Computed values

We ran r²SCAN+rVV10 on h-magnesia [P6_3/mmc, #194] and found that its energy of formation is -2.95 eV/atom. Measurements on MgO (periclase) find a formation enthalpy of -143.81 kcal/mol (single crystal, 298.15 K, macrocrystal). We ran GGA-PBE on CuCrVO7 [Cc, #9] and found that its energy of formation is -1.56 eV/atom. We ran r²SCAN on CsSrBr3 (cesium strontium bromide) [Pnma, #62] and found that its energy of formation is -2.29 eV/atom. When NaGaO2 (sodium metagallate) [Pna2_1, #33] is calculated with r²SCAN, the energy of formation is -2.06 eV/atom. When Li3AlTiO5 [Pna2_1, #33] is calculated with r²SCAN, the energy of formation is -2.86 eV/atom. When MoTeSe [P3m1, #156] is calculated with r²SCAN+rVV10, the energy of formation is -0.50 eV/atom. We ran r²SCAN+rVV10 on RuReCl6 [P-31m] and found that its energy of formation is -0.82 eV/atom. When YMn2B2 [I4/mmm, #139] is calculated with GGA-PBEsol, the energy of formation is -0.38 eV/atom. When RbSbF6 (rubidium hexafluoroantimonate) [Fm-3m, #225] is calculated with HSE, the energy of formation is -2.67 eV/atom. We ran r²SCAN on UPtSi [Cmcm] and found that its energy of formation is -0.92 eV/atom. When Ta3SI7 [Cm, #8] is calculated with r²SCAN+rVV10, the energy of formation is -0.66 eV/atom. When LiNiO2 (lithium nickelate) [C2/m, #12] is calculated with r²SCANh, the energy of formation is -1.62 eV/atom. Experiment gives LiNiO2 (R-3m) a formation enthalpy of -593.2 kJ/mol (powder, 298 K, high-temperature oxide melt drop solution calorimetry). When Mo3Ni3Ge2P [P-62m, #189] is calculated with r²SCAN, the energy of formation is -0.32 eV/atom. We ran r²SCAN+rVV10 on Tl3SbSe3 [R3m] and found that its energy of formation is -0.36 eV/atom. We ran r²SCAN+U on NaMnGa2O5 [C2/m, #12] and found that its energy of formation is -2.10 eV/atom. We ran rev-vdW-DF2 on KTlO2 [R-3m, #166] and found that its energy of formation is -1.17 eV/atom.